* rhombohedral LiLa2FeO6 (R-3, No. 148), (0001) biaxial strain, ε = -2.4%: CHGNet 0.3.0 (machine-learned potential) volume 11.5 Å^3/atom
* monoclinic Cu2Ag5In3 (Pm, No. 6), 1.5 GPa: PET-MAD-S 1.6 (machine-learned potential) volume 18.1 Å^3/atom
* rhombohedral InBN2 (R3m, No. 160), 10 GPa: PET-OMAD-S (machine-learned potential) volume 9.9 Å^3/atom
* tetragonal perovskite PbTiO3: PW91 volume 13.9 Å^3/atom; vs experimental value: volume 12.63 Å³/atom (diffraction)
* tetragonal ordered Hf0.5Zr0.5O2 (P-4m2, No. 115), under uniaxial strain of +1.6% in the [110] direction: DFT (LDA) volume 10.8 Å^3/atom
* rhombohedral ordered AlP0.5Sb0.5 (R3m, No. 160), 4 GPa: DFT-PBEsol volume 23.3 Å^3/atom
* CsCl-type RuSi, (110) biaxial strain, ε = +3%: vdW-DF-C09 volume 12.9 Å^3/atom
* trigonal TaMoS3Se (P3m1, No. 156), under uniaxial strain of -2% in the [1-100] direction: rev-vdW-DF2 volume 19.1 Å^3/atom
* Ti2Ga2SnGe (P4mm): DFT-PBEsol volume 17.6 Å^3/atom
* Ni3Al4 (C2/m), -2% uniaxial strain along [010]: MEAM (force field) (remark: doubtful: it relaxed to a cell whose proportions differ from the given one's by over 8%) volume 13.9 Å^3/atom
* trigonal ordered Ta0.5Nb0.5N (P-3m1, No. 164), P-3m1 chemical order, 12% hetero-pairs: PET-MAD-S 1.6 (machine-learned potential) volume 10.7 Å^3/atom
* tetragonal ordered Ta0.5Nb0.5Co3 (P4/mmm, No. 123): PET-OMat-S (machine-learned potential) volume 12.1 Å^3/atom
* half-Heusler HfPtGe: DFT-PBE volume 19.6 Å^3/atom
* pyrite FeS2: DFT-PBEsol volume 12.6 Å^3/atom; vs experimental value: volume 13.24 Å³/atom (diffraction)
* orthorhombic TaVS5 (Pmm2, No. 25), 9 GPa: DFT-PBE (remark: doubtful) volume 19.7 Å^3/atom
* orthorhombic Ga3P2As (Imm2, No. 44): DFT-PBE volume 21.7 Å^3/atom
* Sr2NbTiO6 (P4/mmm), -0.5% biaxial strain in the (001) plane: PET-OMat-S (machine-learned potential) volume 12.9 Å^3/atom
* tetragonal HfZr2SnS8 (I-4, No. 82), 2 GPa: PET-MAD-S 1.6 (machine-learned potential) volume 20.6 Å^3/atom
* orthorhombic ordered Ta1.5Nb0.5Se8I (F222, No. 22): PET-OMat-S+D3(BJ) (machine-learned potential) volume 25.3 Å^3/atom
* tetragonal Cd2HgTe3 (I-4m2, No. 119): LDA+U volume 33.3 Å^3/atom
* Ni5Ga3 (Cmmm): DFT-PBE volume 12.0 Å^3/atom; vs experimental value: volume 11.92 Å³/atom (diffraction)
* orthorhombic AlB7N8 (Cmm2, No. 35), under uniaxial strain of -1% in the [100] direction: PBE+D3(BJ) volume 9.3 Å^3/atom
* orthorhombic ordered Ge1.5Si1.5N4 (Imm2, No. 44), (001) biaxial strain, ε = +1%: DFT-PBEsol volume 9.4 Å^3/atom
* trigonal ordered Cd0.5Hg0.5Te (P3m1, No. 156), P3m1 chemical order, 25% hetero-pairs: Stillinger-Weber (force field) volume 33.8 Å^3/atom